Calculated properties

At the OFR2 level, Nb2Ta3TiC3 (P3m1, No. 156) shows a V/N of 13.6 Å^3/atom.
According to rVV10, GaBaSi (Pmmm, No. 47) has an electronic density of states near the Fermi level (within about 0.2 eV) of 0.496 states/eV per atom.
According to GGA-PBEsol, Co2GaAl (P4/mmm) (remark: without LO-TO splitting) has a highest-frequency Γ mode without LO–TO splitting of 369 cm⁻¹.
At the r2SCAN meta-GGA level, Li2TlAlSe4 (I-4) (-2% biaxial strain in the (001) plane) shows a strain energy of 2.371 meV/atom and a mean in-plane normal stress in the tension-positive convention of -0.776 GPa.
According to r2SCAN meta-GGA, RhCe2 (R-3m, No. 166) has an electronic density of states near the Fermi level (within about 0.2 eV) of 2.545 states/eV per atom and an average electron speed at the Fermi level of 1.479 10⁵ m/s.
According to r2SCAN meta-GGA, Ga5N2As3 (Imm2, No. 44) has a V/N of 17.5 Å^3/atom.
At the HSE06 hybrid DFT level, alpha-tungsten(VI) oxide (P4/nmm, No. 129) (+3% shear deformation between [001] and [110]) (remark: without LO-TO splitting) shows a highest-frequency Γ mode without LO–TO splitting of 1078 cm⁻¹.
According to GGA-PBEsol, SnInRh2 (P4/mmm, No. 123) has an elastic constant C33 of 205.3 GPa, an elastic constant C44 of 56.33 GPa, an unscreened plasma energy averaged over polarisation directions of 5.682 eV, an intraband plasma energy for polarisation parallel to the basal plane of 4.676 eV, a Drude plasma energy ħω_p along the c axis of 7.287 eV and a product of resistivity and electron mean free path, averaged over directions of 11.04 10⁻¹⁶ Ω m².
At the HSE06 hybrid DFT level, Sr2BaS3 (P-3m1, No. 164) shows a calculated E_g (direct) of 3.662 eV.
At the LAK level, α-tantalum metal (+1% uniaxial deformation along [001]) shows a V/N of 19.1 Å^3/atom. In the lab, unstrained Ta (Im-3m) shows a volume of 18.01 Å³/atom (diffraction).
At the mBEEF level, Zn2Au2YMg (P-3m1, No. 164) shows a V/N of 18.8 Å^3/atom.
At the GGA-PBEsol level, In2Ga2P3As (Cmm2) shows a formation enthalpy of -0.27 eV/atom.
At the HISS level, SnAgPdHf (F-43m, No. 216) (remark: without LO-TO splitting) shows a highest-frequency Γ mode without LO–TO splitting of 140 cm⁻¹.
At the HSE06 hybrid DFT level, SnRhZr6 (Pm-3, No. 200) shows a calculated energy gap of 0.00 eV.
At the r2SCAN meta-GGA level, copper(II) oxide (CuO) (P42/mmc, No. 131) (+2.4% uniaxial deformation along [001]) shows a V/N of 10.8 Å^3/atom. In experiments on unstrained CuO (C2/c), the volume is 9.85 Å³/atom (diffraction).
At the PBEsol+DMFT level, dicalcium cuprate (Ca2CuO3) (Immm, No. 71) (+1% uniaxial deformation along [001]) shows a calculated energy gap of 1.26 eV. Experimentally, unstrained Ca2CuO3 (Immm) has a band gap of 1.7 eV (electron spectroscopy).
At the GGA-PBEsol level, Ni5Pt (P-6m2, No. 187) ((0001) in-plane biaxial strain of +0.75%) shows a V/N of 11.6 Å^3/atom.
According to GGA-PBEsol, Ca2Sr2As2S (I4/mmm, No. 139) has an elastic constant C13 of 14.65 GPa, an elastic constant C33 of 106.7 GPa, an elastic constant C44 of 8.03 GPa and a polycrystalline Poisson's ratio ν (Hill average) of 0.299.
According to GGA-PBEsol, TlSbTeO6 (P312) has a V/N of 16.6 Å^3/atom.
At the mBEEF level, CuHfGe (P63/mmc, No. 194) shows a V/N of 15.4 Å^3/atom.
According to MACE-MPA-0 (machine-learned potential), PtCo3Ca2 (R-3m, No. 166) has a lowest Γ-point phonon frequency excluding acoustic modes (imaginary reported as negative) of 67.11 cm⁻¹.
According to rSCAN, RuMoTi2 (Fm-3m, No. 225) has an electronic density of states near the Fermi level (within about 0.2 eV) of 0.926 states/eV per atom and an average electron speed at the Fermi level of 4.847 10⁵ m/s.
According to r2SCAN meta-GGA, Au2MoMg (P4/mmm, No. 123) (in the unit cell of MgMoIr2) (remark: doubtful) has a Drude plasma energy ħω_p along the c axis of 3.669 eV.
At the vdW-DF level, ordered Hf0.5Zr0.5Pd2 (F-43m, No. 216) shows a V/N of 18.1 Å^3/atom.